Calculated properties

When Si (Fd-3m) at ambient pressure is measured, the volume is 20.02 Å³/atom (298 K, diffraction). When R8 Si (under an applied pressure of 7.5 GPa) is calculated with DFT-PBE, the volume per atom is 16.9 A^3/atom. We ran DFT-PBEsol on InBNSb (P3m1) (+2.4% biaxial strain in (0001), no Poisson relaxation) (remark: without LO-TO splitting) and found that its top zone-centre optical mode is 837 cm^-1. We ran DFT (LDA) on ZrN (P6₃/mmc) (+3% biaxial strain in (0001), no Poisson relaxation) (remark: doubtful) and found that its mean Fermi speed is 4.621 10⁵ m/s. We ran SevenNet-0 (machine-learned potential) on InGaAl₂O₆ (Pm) and found that its formation energy per atom is -2.30 eV/atom. We ran MACE-MPA-0 (machine-learned potential) on Pb2HfGeN4 (Cm) (+2% uniaxial strain along [100]) and found that its strain energy is 2.019 meV/atom and its uniaxial normal stress (compression negative) is 1.904 GPa. We ran PET-OMAD-S (machine-learned potential) on wurtzite SiC (+3.38% [0001]/[11̄00] shear strain) and found that its strain energy is 5.797 meV/atom and its stress in shear is 5.209 GPa. We ran DFT (LDA) on AgSnAs (P42/mmc) and found that its N(E) within ~0.2 eV of EF is 0.301 states/eV per atom. We ran DFT-PBE on rutile SnO₂ (P4₂/mnm) (+2.25% [100]/[001] shear strain) and found that its strain energy is 1.691 meV/atom and its stress in shear is 1.906 GPa.